Calculated properties

Sn2GeN4 (space group #11) by DFT (PBEsol) -> formation energy 0.13 eV per atom
Sr5Si3 (space group #140) by PET-OMat-S (machine-learned potential) -> formation energy -0.40 eV per atom; vs experiment: formation enthalpy = -350 kJ/mol (powder, 298 K, Knudsen effusion mass spectrometry and weight loss)
InNiZrF7 (space group #63) by PBE+U -> formation energy -3.13 eV per atom
fluorite HfO2 by optB88-vdW (remark: doubtful: it includes the strain energy of another functional's geometry) -> formation energy -3.83 eV per atom; vs experiment: HfO2 (phase not stated): formation enthalpy = -1113 kJ/mol (298 K)
ordered Sn0.5Ge0.5Si2N4 (space group #6) by PBE+D3 (remark: doubtful: it includes the strain energy of another functional's geometry) -> formation energy -0.75 eV per atom
ordered CsGeCl1.5I1.5 (space group #115) by DFT (PBE) (remark: doubtful: it includes the strain energy of another functional's geometry) -> formation energy -1.12 eV per atom
Si6C5Ge (space group #25) by DFT (r2SCAN) -> formation energy -0.08 eV per atom
CsAuC2N2 (space group #148) by SevenNet-0 (machine-learned potential) -> formation energy -0.18 eV per atom